the cubic lead sulfide (111)/rhombohedral RbYS2(0001) interface was studied in r²SCAN+rVV10, where its interface separation energy equals 0.996 J/m², its minimum interfacial distance equals 3.11 angstrom and its dipole potential step across the interface equals 3.17 eV. the cubic ceria(111)/α-CaF2(111) interface was studied in r²SCAN+rVV10, where its interface separation energy equals 1.43 J/m², its minimum interfacial distance equals 2.41 angstrom and its dipole potential step across the interface equals 0.0622 eV. The (101) surface plane of V3P (vanadium phosphide) (I-4) was studied in DFT-r2SCAN, where its E_surf equals 2.62 J/m². Experimentally, HfB2 (P6/mmm) has a volume of 9.90 Å³/atom (diffraction). Within DFT-r2SCAN, AlB2-type hafnium diboride is found to have a V/N of 9.9 A^3/atom. the trigonal SrGeTeO6(11-22)/trigonal CaMg2As2(0001) interface was studied in r²SCAN+rVV10, where its interface separation energy equals 1.51 J/m², its minimum interfacial distance equals 1.93 angstrom and its dipole potential step across the interface equals 0.616 eV. hexagonal Ti2AlC(0001)/B1 magnesium oxide (100) was studied in r²SCAN+rVV10 with HSE06 band edges (remark: this method failed a lab check: a barrier's change between two metals on one substrate), where its n-SBH equals 2.32 eV and its p-SBH equals 4.37 eV. Nb3N2 (R-3c) was studied in r²SCAN+rVV10, where its V/N equals 12.4 A^3/atom. Within r²SCAN+rVV10 with HSE06 band edges, the hexagonal tungsten diselenide (0001)/hexagonal Al5C3N(0001) interface is found to have a band offset VBM(film) − VBM(substrate) of -0.443 eV and a band offset CBM(film) − CBM(substrate) of -1.33 eV. Within r²SCAN+rVV10 with HSE06 band edges, antimony(0001)/polar orthorhombic hafnia-structured zirconia(100) is found to have an n-SBH of 1.72 eV. Within r²SCAN with HSE06 band edges, vanadium/gallium phosphide (100) (remark: this method failed a lab check: a barrier's change between two contacts on one III–V crystal; this method failed a lab check: a barrier's change between two nitrides or other such compounds on Si or Ge) is found to have an n-SBH of 1.13 eV and a p-SBH of 1.10 eV. Within r²SCAN+rVV10, the α-CaF2(111)/rhombohedral strontium nitride bromide (0001) interface is found to have an interface separation energy of 0.638 J/m², a minimum interfacial distance of 2.54 angstrom and a dipole potential step across the interface of -2.94 eV. the cubic scandium arsenide (100)/cubic barium stannate (100) interface was studied in r²SCAN+rVV10 (remark: this method failed a lab check: work of separation), where its interface separation energy equals 1.33 J/m². the hexagonal aluminum nitride (11-20)/cubic carbon(110) interface was studied in r²SCAN+rVV10, where its interface separation energy equals 2.40 J/m² and its minimum interfacial distance equals 1.45 angstrom. Within DFT-r2SCAN, the alumina/Ru3Ti interface (remark: a learned potential made the glass) is found to have a vacuum work function of the separated metal slab of 3.96 eV and an unrelaxed interfacial separation energy per unit area of 2.38 J/m². In the lab, InAs (Fm-3m) shows a bulk modulus of 40.6 GPa (rock-salt, high-pressure phase, extrapolated to zero pressure, EDXD). rock-salt indium monoarsenide was studied in DFT-r2SCAN, where its bulk modulus K equals 72 GPa. Within r²SCAN+rVV10, the B1 potassium fluoride (100)/monoclinic gallium oxide (100) interface is found to have an interface separation energy of 0.522 J/m², a minimum interfacial distance of 1.98 angstrom and a dipole potential step across the interface of -2.29 eV. the hexagonal titanium(0001)/cubic yttrium nitride (100) interface was studied in r²SCAN+rVV10, where its minimum interfacial distance equals 1.99 angstrom and its dipole potential step across the interface equals 2.11 eV. Within r²SCAN+rVV10, the hexagonal titanium(0001)/cubic boron arsenide (111)B interface is found to have a minimum interfacial distance of 2.14 angstrom and a dipole potential step across the interface of 0.113 eV. F-43m ZnS(110) on F-43m BP(110) was studied in r²SCAN+rVV10 with HSE06 band edges, where its band offset VBM(film) − VBM(substrate) equals -1.76 eV and its band offset CBM(film) − CBM(substrate) equals -0.301 eV. PdHf3O8 (palladium hafnium oxide) (P1) was studied in DFT-r2SCAN, where its bulk modulus K equals 225 GPa. the fcc copper(111)/monoclinic Ni3Sn4(20-1) interface, fit 3 was studied in r²SCAN+rVV10, where its interface separation energy equals 2.60 J/m², its minimum interfacial distance equals 2.41 angstrom and its contact potential difference Φ(film) − Φ(substrate) equals 0.485 eV. Within HSE06 + spin-orbit coupling, the magnesium sulfide/MgS0.625Se0.125Te0.25 interface on GaAs(001) is found to have a band offset CBM(second layer) − CBM(first layer) of -0.0307 eV, a calculated E_g(first layer) of 4.53 eV and a calculated E_g(second layer) of 2.78 eV. The (131) surface plane of ThNi2RuBe2 intermetallic (Cmmm) (spin polarisation off) was studied in DFT-r2SCAN, where its E_surf equals 2.12 J/m². Within DFT-r2SCAN, Zr2Te (zirconium telluride) (P6_3/mmc) is found to have a magnetic moment of 0.00 μB/atom. the tetragonal lead tetrafluoride (001)/tetragonal magnesium fluoride (100) interface was studied in r²SCAN+rVV10, where its interface separation energy equals 0.510 J/m², its minimum interfacial distance equals 1.99 angstrom and its dipole potential step across the interface equals 1.41 eV. Hf3N (hafnium nitride) (R-3m) was studied in DFT-r2SCAN, where its magnetic moment equals 0.00 μB/atom. the monoclinic lanthanum oxyorthosilicate (010)/cubic aluminum arsenide (110) interface was studied in r²SCAN+rVV10 with HSE06 band edges, where its band offset VBM(film) − VBM(substrate) equals -2.35 eV and its band offset CBM(film) − CBM(substrate) equals 1.91 eV. In experiments on AlTaO4 (alumotantite, Pbcn), the density is 7.47 g/cm³. AlTaO4 (aluminum orthotantalate) (P2/c) was studied in DFT-r2SCAN, where its density ρ equals 7.50 g/cm3, its ΔE vs. competing phases equals 9 meV/atom and its cohesive energy (E_coh) equals 7.02 eV atom⁻¹. the cubic barium fluoride (110)/zircon-type zirconium silicate (100) interface was studied in r²SCAN+rVV10, where its interface separation energy equals 0.968 J/m², its minimum interfacial distance equals 2.09 angstrom and its dipole potential step across the interface equals -2.34 eV. AlCuBaSi2S7 (P3_1) was studied in DFT-r2SCAN, where its heat of formation equals -1.13 eV atom⁻¹. Within r²SCAN+rVV10, the cubic titanium nitride (100)/α-B6O(10-11) interface (remark: this method failed a lab check: work of separation) is found to have an interface separation energy of 2.24 J/m². Zr2Ta2NbAl15 intermetallic (I4mm) was studied in DFT-r2SCAN, where its density ρ equals 5.29 g/cm3, its cohesive energy (E_coh) equals 4.80 eV atom⁻¹ and its density of states at the Fermi level equals 0.258 per eV per atom.